First-principles data

α-tantalum metal (-0.75% biaxial strain in the (001) plane) was studied in PET-MAD-S 1.6 (machine-learned potential), where its volume equals 18.1 Å³ per atom. In the lab, unstrained Ta (Im-3m) shows a volume of 18.01 Å³/atom (diffraction).
Within r2SCAN+rVV10, Ru6YLaB4 in P6/mmm, #191 (remark: doubtful: it includes the strain energy of another functional's geometry) is found to have an energy of mixing from YRu3B2 and LaRu3B2 in the P6/mmm structure of 11.31 meV/atom.